Simulation summary

Experimentally, InSe (R3m) has a band gap of 1.32 eV (rhombohedral, indirect).
Q: What does PBE0@PBE give for InSe (No. 160)?
A: The calculated band gap is 1.48 eV.

Q: What does DFT (LDA) give for a nanosheet of ordered W0.5Mo0.5O3 (No. 31) (2 ML)?
A: The calculated band gap is 1.06 eV.

Experiment gives bulk ZrO2 (tetragonal, P42/nmc) a band gap of 5.78 eV (direct).
Q: What does DFT-HSE06 give for the (100) surface of ZrO2 (P42/nmc) (9.1 Å film)?
A: The calculated band gap is 4.30 eV.

Task: estimate the DFT-HSE06 result for a nanosheet of ordered Mg0.5Cd0.5Cl2 (No. 12) (1L).
Answer: calculated band gap 5.69 eV

Q: What does r²SCAN0 give for ordered MgScAl0.5Ga0.5O4 (No. 6)?
A: The calculated band gap is 6.79 eV.

Q: What does DFT (LDA) give for the (11-20) face of In2AlP2As (No. 156) (8.3 Å thick film)?
A: The calculated band gap is 1.27 eV.

In the lab, In0.5Al0.5P (alloy, F-43m) shows a smallest direct gap of 2.69 eV (film, 5 K).
Task: estimate the DFT (LDA) result for ordered In0.5Al0.5P (No. 8).
Answer: calculated band gap 1.23 eV

Task: estimate the DFT-PBE result for the (11-20) face of ordered Cd0.5Zn0.5Se0.5Te0.5 (No. 160) (8.6 Å thick film).
Answer: calculated band gap 1.50 eV

In the lab, bulk GeTe (R3m) shows an optical gap of 0.8 eV (crystalline, approximate absorption edge, probably Burstein-shifted above the true gap).
Task: estimate the DFT-PBE result for the (11-20) surface of alpha-GeTe (R3m) (12.5 Å film).
Answer: calculated band gap 0.62 eV

When Cs4PbBr6 (R-3c) is measured, the optical gap is 3.94 eV (single crystal, 295 K, optical absorption).
Task: estimate the HSE06@PBE result for zero-dimensional perovskite Cs4PbBr6.
Answer: calculated band gap 4.80 eV

Q: What does DFT-r2SCAN give for a thin (100)-oriented layer of TiAl4 (~11 Å thick ({210} of the parent cubic lattice))?
A: The calculated band gap is 0.00 eV.

Q: What does DFT (LDA) give for the (10-10) surface of VMoAs2 (P-3m1) (5.7 Å film)?
A: The calculated band gap is 0.00 eV.

Task: estimate the DFT-PBEsol result for Na2Zn2CSe (No. 99).
Answer: calculated band gap 0.52 eV

Q: What does WC give for Ni6AlSi (No. 123)?
A: The calculated band gap is 0.00 eV.

Q: What does HSE06@PBE give for a nanosheet of BiSbSeTe2 (No. 12) (1L)?
A: The calculated band gap is 1.16 eV.

Task: estimate the DFT-r2SCAN result for a nanosheet of TaWTe4 (No. 8) (1L).
Answer: calculated band gap 0.00 eV

Experiment gives bulk IrAs2 (P21/c) an optical gap of 1.0 eV (300 K, direct, approximate).
Q: What does HSEsol give for the (001) face of iridarsenite (IrAs2) (No. 14) (11.4 Å thick film)?
A: The calculated band gap is 0.00 eV.

Task: estimate the DFT-r2SCAN result for Al3P2As (Imm2).
Answer: calculated band gap 1.80 eV

In the lab, TiO2 (TiO2 (B), C2/m) shows a band gap of 3.0 eV (n-type).
Task: estimate the DFT-PBEsol result for the (001) surface of TiO2(B) (C2/m) (12.5 Å film).
Answer: calculated band gap 2.55 eV

Task: estimate the HSE06@PBE result for La4O4TeSe (No. 10).
Answer: calculated band gap 2.76 eV

Task: estimate the DFT-PBE result for a sheet of SnSSe.
Answer: calculated band gap 0.96 eV

Q: What does HSE06@PBE give for the (11-20) surface of HgMg3S2Se2 (P3m1) (8.3 Å film)?
A: The calculated band gap is 2.95 eV.

Task: estimate the DFT-PBEsol result for ordered TiSi0.5Ge0.5 (No. 11).
Answer: calculated band gap 0.00 eV

Task: estimate the AM05 result for W2MoS6 (No. 8).
Answer: calculated band gap 0.97 eV